optB88-vdW run on LaScHf2O7 (space group C2) finished: hole eff. mass (directional harmonic avg.) = 1.661 m_e
PBE+U run on Ni9Zn3O16 (space group C2, monoclinic) finished: net spin moment = 0.1 μB/atom
PBE+U run on LiMnVF6 (space group P321, trigonal) finished: largest atomic spin magnetic moment = 4.680 μ_B
HSEsol run on BaMnSb2 (space group I4/mmm, tetragonal), at 4 GPa finished: net spin moment = 0.0 μB/atom
optB88-vdW run on Pb3GeTeSe3 (space group Cm, monoclinic) (remark: doubtful: it includes the strain energy of another functional's geometry) finished: formation enthalpy = -0.5 eV/atom
TPSS run on CsAlO2 (space group Fd-3m, cubic) (remark: doubtful) finished: hole eff. mass (directional harmonic avg.) = 1.683 m_e
GGA-PBE run on CaSn (space group Cmcm, orthorhombic), -1% uniaxial strain parallel to [001] finished: density of states within about 0.2 eV of the Fermi energy = 0.493 states/eV per atom, energy difference ΔE with respect to the unstrained lattice = 0.660 meV/atom, tension-positive uniaxial stress = -0.622 GPa
SevenNet-l3i5 (machine-learned potential) run on CsBa2PI2 (space group P-6m2, hexagonal) finished: volume = 46 Å3/atom
PW91 run on CsW2S6 (space group Fd-3m) (remark: doubtful: it includes the strain energy of another functional's geometry) finished: formation enthalpy = -0.5 eV/atom
GGA-PBEsol run on GeSi15 (space group Amm2), +0.5% biaxial strain in the (010) plane finished: hole eff. mass (directional harmonic avg.) = 0.216 m_e, energy difference ΔE with respect to the unstrained lattice = 0.655 meV/atom, half-trace of the in-plane stress tensor (compression negative) = 1.026 GPa
MACE-MPA-0 (machine-learned potential) run on CaCNAs (space group R3m) finished: lowest zone-center optical phonon frequency (negative if imaginary) = 115.2 cm⁻¹
r²SCAN+rVV10 run on Ba3ZrTi2O9 (space group Pmm2, orthorhombic) finished: calculated minimum vertical band gap = 2.971 eV
GLLB-SC run on rhombohedral BaTiO3 (space group R3m, rhombohedral) finished: calculated minimum vertical band gap = 4.878 eV [measured: BaTiO3 (tetragonal, P4mm): smallest direct gap = 3.05 eV (single crystal, 298 K, from k^2 extrapolation, optical absorption edge)]
SevenNet-0 (machine-learned potential) run on CaMn2As2 (space group P-3m1, trigonal), -2% isotropic strain within the (0001) plane finished: volume = 19 Å3/atom
r²SCAN run on HfSn3O8 (space group P-42m), at 4 GPa finished: relative volume variation = -2.195 %
GGA-PBE run on ordered Mg0.75Zn0.25O (space group P3m1, trigonal) finished: a-axis length = 3.278 Å, c-axis length = 10.53 Å, mass density = 3.428 g/cm^3, mean nearest-neighbour distance = 1.993 Å, minimum distance from Zn to any other atom = 2.008 Å
r²SCAN run on WSeTe, ultrathin sheet, -1.2% in-plane biaxial strain finished: energy difference ΔE with respect to the unstrained lattice = 4.023 meV/atom, average in-plane stress (tensile positive) = -1.638 N/m
LDA run on Al (remark: doubtful) finished: average Fermi velocity = 14.51 10⁵ m/s
MS2 run on YScAlN3 (space group C2/m, monoclinic) (remark: doubtful: it includes the strain energy of another functional's geometry) finished: formation enthalpy = -1.6 eV/atom
PET-MAD-S 1.6 (machine-learned potential) run on GaAl2As3 (space group P3m1, trigonal), at the lattice parameters of GaAl2P3 finished: B0 = 111 GPa
r²SCAN run on MnCoNiAl (space group P4mm, tetragonal), +2.25% shear deformation between [110] and [001] finished: net spin moment = 1.2 μB/atom [measured: unstrained MnCoNiAl (alloy, Pm-3m): saturation moment per atom = 1.225 μB (magnetometry)]
GGA-PBEsol run on HfWCSi (space group R3m, rhombohedral), -3% biaxial strain in (0001), no Poisson relaxation finished: mean nearest-neighbour distance = 2.243 Å, shortest bond length from W to its first coordination sphere = 2.101 Å, largest W–ligand distance in the first coordination shell = 2.101 Å
GGA-PBEsol run on PbSe, ultrathin sheet finished: average two-dimensional elastic modulus E2D = 53.22 N/m
GGA-PBE run on Ba2SrZr3O9 (space group Cmmm, orthorhombic) finished: lowest zone-center optical phonon frequency (negative if imaginary) = -52.96 cm⁻¹